Within r²SCAN0, V substituting for Gd (site 2 of 2) in Gd2O3 (Ia-3) (1 in 16) (remark: doubtful) is found to have a theoretical largest E$_g$ near the Fermi energy of 4.892 eV. In experiments on undoped Gd2O3 (Ia-3), the band gap is 5.5 eV.
Ni$_\text{Ir}$ in strontium iridium oxide (Sr$_4$IrO$_6$) (R-3c) (1 of 4 replaced) was studied in DFT (r2SCAN), where its theoretical largest E$_g$ near the Fermi energy equals 2.247 eV and its theoretical E$_{gap}$ (HOMO-LUMO) equals 0.000 eV.
Within DD-RSH-CAM, Ta$_\text{Ga}$ in 2H-GaP (1 of 18 replaced) is found to have a theoretical largest E$_g$ near the Fermi energy of 1.128 eV, a theoretical E$_{gap}$ (HOMO-LUMO) of 1.128 eV, a net magnetic moment of the simulation cell (spin only) of 2 Bohr magnetons and a highest spin magnetic moment among all atomic sites of 1.111 Bohr magnetons. Experiment gives GaP (P63mc) a band gap of 2.19 eV (nanostructure, film, 10 K, photoluminescence excitation).
H$_\text{i}^{×}$ in Al$_2$As$_5$Ga$_4$P (P1) (24-atom simulation cell) was studied in HLE17, where its theoretical largest E$_g$ near the Fermi energy equals 1.194 eV and its theoretical E$_{gap}$ (HOMO-LUMO) equals 0.000 eV.
Within PBE0-1/3, rocksalt OZn (Fm-3m) is found to have a theoretical largest E$_g$ near the Fermi energy of 4.367 eV and a theoretical E$_{gap}$ (HOMO-LUMO) of 4.367 eV. In experiments on OZn (phase not stated), the band gap is 3.2 eV (near room temperature).
Br substituting for S (site 3 of 3) in hexagonal Ga2S3 (P61) (1 in 18) was studied in hybrid DFT (HSE06), where its theoretical largest E$_g$ near the Fermi energy equals 1.889 eV and its theoretical E$_{gap}$ (HOMO-LUMO) equals 0.000 eV. Experimentally, undoped Ga2S3 (Cc) has a band gap of 3.2 eV.
Within DD-r²SCANH, cesium magnesium tin telluride (Cs$_2$MgSnTe$_4$) (I-42m) is found to have a theoretical largest E$_g$ near the Fermi energy of 2.353 eV and a theoretical E$_{gap}$ (HOMO-LUMO) of 2.353 eV.
Within HSE03, Va$_\text{O}^{×}$ in palladinite (OPd) (32-atom simulation cell) is found to have a theoretical largest E$_g$ near the Fermi energy of 1.007 eV and a theoretical E$_{gap}$ (HOMO-LUMO) of 1.007 eV. When undoped OPd (P42/mmc) is measured, the optical gap is 0.6 eV (298 K, diffuse reflectance).
Within DD-PBE0, Cd$_\text{B}$ in c-BN (1 of 27 replaced) is found to have a theoretical largest E$_g$ near the Fermi energy of 4.116 eV, a theoretical E$_{gap}$ (HOMO-LUMO) of 0.000 eV, a net magnetic moment of the simulation cell (spin only) of 1 Bohr magnetons and a highest spin magnetic moment among all atomic sites of 0.133 Bohr magnetons. Experiment gives undoped BN (cubic, F-43m) a band gap of 6.17 eV (single crystal, indirect, estimated from luminescence, cathodoluminescence).
Within optPBE-vdW, Hf$_\text{Bi}$ (site 2 of 3) in Bi$_3$SbSe$_3$Te$_3$ (Cm) (1 of 9 replaced) is found to have a theoretical largest E$_g$ near the Fermi energy of 0.414 eV and a theoretical E$_{gap}$ (HOMO-LUMO) of 0.000 eV.
Within DFT (r2SCAN), Pb$_\text{Ag}$ in AgCsS$_3$Te (P2$_1$/c) (1 of 4 replaced) is found to have a theoretical largest E$_g$ near the Fermi energy of 0.626 eV and a theoretical E$_{gap}$ (HOMO-LUMO) of 0.000 eV. When undoped AgCsS3Te (β-KAgTeS3 type) is measured, the band gap is 2.4 eV.
Within DFT (r2SCAN), P$_\text{Se}$ in Be$_2$SeTe (I-42d) (1 of 16 replaced) is found to have a theoretical largest E$_g$ near the Fermi energy of 2.535 eV and a theoretical E$_{gap}$ (HOMO-LUMO) of 0.000 eV.
Within hybrid DFT (HSE06), a substitutional tantalum impurity at the uranium site in Cs2UBr6 (Fm-3m) (sublattice concentration 1/4) (remark: doubtful) is found to have a theoretical largest E$_g$ near the Fermi energy of 1.484 eV.
Within optB88-vdW, LaBi2O4I (P4/mmm) is found to have a theoretical largest E$_g$ near the Fermi energy of 1.175 eV and a theoretical E$_{gap}$ (HOMO-LUMO) of 1.175 eV.
F$_{10}$HPPb$_2$ (P-1) was studied in GW (G₀W₀@r²SCAN), where its theoretical largest E$_g$ near the Fermi energy equals 8.478 eV and its theoretical E$_{gap}$ (HOMO-LUMO) equals 8.478 eV.
Within r²SCAN+D3(BJ), RaPdO2 (Cmcm) is found to have a theoretical largest E$_g$ near the Fermi energy of 1.183 eV and a theoretical E$_{gap}$ (HOMO-LUMO) of 1.183 eV.
Within evGW@r²SCAN, Ge$_\text{Sb}$ in potassium gold antimonide (K$_2$AuSb) (Cmcm) (1 of 8 replaced) (remark: doubtful) is found to have a theoretical largest E$_g$ near the Fermi energy of 0.925 eV.
Va$_\text{Mo}^{×}$ (next to 2 S, 1 Se and 3 Te) in Mo$_4$S$_2$Se$_3$Te$_3$ (P1) (24-atom simulation cell) was studied in hybrid DFT (HSE06), where its theoretical largest E$_g$ near the Fermi energy equals 0.269 eV and its theoretical E$_{gap}$ (HOMO-LUMO) equals 0.269 eV.
Ge$_\text{Pb}$ (6-fold site) in lead oxide (Pb$_3$O$_4$) (P4$_2$/mbc) (1 of 12 replaced) was studied in TASK, where its theoretical largest E$_g$ near the Fermi energy equals 2.002 eV and its theoretical E$_{gap}$ (HOMO-LUMO) equals 2.002 eV. As measured, undoped Pb3O4 (red lead, P42/mbc) has a band gap of 2.14 eV.
strontium rhenium oxide (SrReO$_3$) (C2/m) was studied in hybrid DFT (HSE06), where its theoretical largest E$_g$ near the Fermi energy equals 1.866 eV and its theoretical E$_{gap}$ (HOMO-LUMO) equals 1.866 eV.
Within OFR2, Se$_\text{P}$ (site 3 of 3) in Al$_7$N$_4$P$_3$ (Cm) (1 of 6 replaced) is found to have a theoretical largest E$_g$ near the Fermi energy of 0.359 eV and a theoretical E$_{gap}$ (HOMO-LUMO) of 0.000 eV.
Within mBEEF, Ba3NiO4 (R-3c) is found to have a theoretical largest E$_g$ near the Fermi energy of 1.247 eV and a theoretical E$_{gap}$ (HOMO-LUMO) of 1.247 eV.
Cd$_\text{Sc}$ in strontium scandium oxide (SrSc$_2$O$_4$) (Fd-3m) (1 of 8 replaced) was studied in optB88-vdW, where its theoretical largest E$_g$ near the Fermi energy equals 3.326 eV.
Within r²SCAN0, BaBrHO (Pnma) is found to have a theoretical largest E$_g$ near the Fermi energy of 6.777 eV and a theoretical E$_{gap}$ (HOMO-LUMO) of 6.777 eV.